{"formula": "Sn2Ir2Mg", "sg": "P-3m1", "case": "(11-20) biaxial strain, ε = -0.75%", "xc": "PET-OMat-S (machine-learned potential)", "volume [Å³/atom]": 19.2}
{"formula": "L11 CuNi", "sg": "R-3m", "xc": "r2SCAN", "volume [Å³/atom]": 10.9}
{"formula": "In2O3", "sg": "P31c", "xc": "PBEsol", "volume [Å³/atom]": 13.4, "experiment": "In2O3 (R-3c): volume 12.61 Å³/atom (diffraction)"}
{"formula": "As2Se3", "sg": "C2/m", "case": "+1.5% uniaxial strain along [100]", "xc": "rVV10", "volume [Å³/atom]": 25.3, "experiment": "unstrained As2Se3 (C2/m): volume 23.13 Å³/atom (diffraction)"}
{"formula": "EuGe2-type BaSi2", "case": "(10-10) biaxial strain, ε = +0.75%", "xc": "r2SCAN+rVV10+SOC", "volume [Å³/atom]": 25.5, "experiment": "unstrained BaSi2 (P-3m1): volume 25.20 Å³/atom (diffraction)"}
{"formula": "InCu2TlCl6", "sg": "R-3", "xc": "PET-OMat-S (machine-learned potential)", "volume [Å³/atom]": 28.7}
{"formula": "Al6Cu3ScHf2", "sg": "C2/m", "xc": "optPBE-vdW", "volume [Å³/atom]": 16.4}
{"formula": "Au2AgPSe4", "sg": "I222", "case": "under 1.5 GPa", "xc": "HISS", "volume [Å³/atom]": 24.2}
{"formula": "WMoS3Se", "sg": "P3m1", "case": "+3.6% uniaxial strain along [0001]", "xc": "r2SCAN+D3(BJ)", "volume [Å³/atom]": 19.1}
{"formula": "MgCd2Zn3Se6", "sg": "P3m1", "xc": "B3LYP", "volume [Å³/atom]": 26.7}
{"formula": "Zn4SeTe3", "sg": "Pmm2", "xc": "Stillinger-Weber (force field)", "volume [Å³/atom]": 26.9}
{"formula": "Ti2SiN", "sg": "P6_3/mmc", "xc": "r2SCAN-L", "volume [Å³/atom]": 12.3}
{"formula": "Sn2PdTi6", "sg": "P-62m", "xc": "BEEF-vdW", "volume [Å³/atom]": 18.3}
{"formula": "HgMg3SeTe3", "sg": "P3m1", "xc": "LDA", "volume [Å³/atom]": 31.6}
{"formula": "L21 AlRu2Nb", "case": "(001) biaxial strain, ε = +0.5%", "xc": "r2SCAN+D3(BJ)", "volume [Å³/atom]": 14.5, "experiment": "unstrained AlRu2Nb (Fm-3m): volume 14.43 Å³/atom (diffraction)"}
{"formula": "ZnScCd2", "sg": "F-43m", "xc": "LDA", "volume [Å³/atom]": 17.7}